DFT results

## BN in Fmm2, sheet, 2 layers
HSE06@PBE results
calculated minimum direct band gap: 5.727 eV
experimental value: BN (hexagonal (layered), P63/mmc): smallest direct gap = 6.42 eV (film, 300 K, photocurrent excitation spectroscopy)

## AlSb in F-43m, (110) surface, 4.4 Å film
HSE06+D3(BJ) results
ionization energy: 5.6 eV
experimental value: ionisation energy = 5.22 eV ((110) face)

## Hf3S4Se2 in P-3m1, As substituting for S (site 1 of 2), 6.25% As
PBE+D3(BJ) results
cell length a: 3.646 Å
c-axis length: 17.40 Å
average nearest-neighbor distance at the 3-coordinate dopant site: 2.666 Å
atomic volume change ΔΩ/Ω0: -0.748 %

## K2Se3 in Cmc21, orthorhombic
PBE results
calculated minimum direct band gap: 0.797 eV

## FeB-type TiSi (001) in Pnma, orthorhombic, 9.9 Å film
PBEsol results
surface energy γ: 2.7 J/m²

## BiSb3Se3Te3, sheet
PBEsol results
remark: doubtful
CBM depth below vacuum: 4.7 eV

## spinel CdCr2Se4 in Fd-3m, Ti substituting for Cr, 25% Ti
r²SCAN results
calculated occupied-unoccupied gap: 0.114 eV

## Sn2CdAu, (10-10) film, about 12 Å thick (on the ordered crystal's own axes)
PBE results
E_vac − EF: 4.0 eV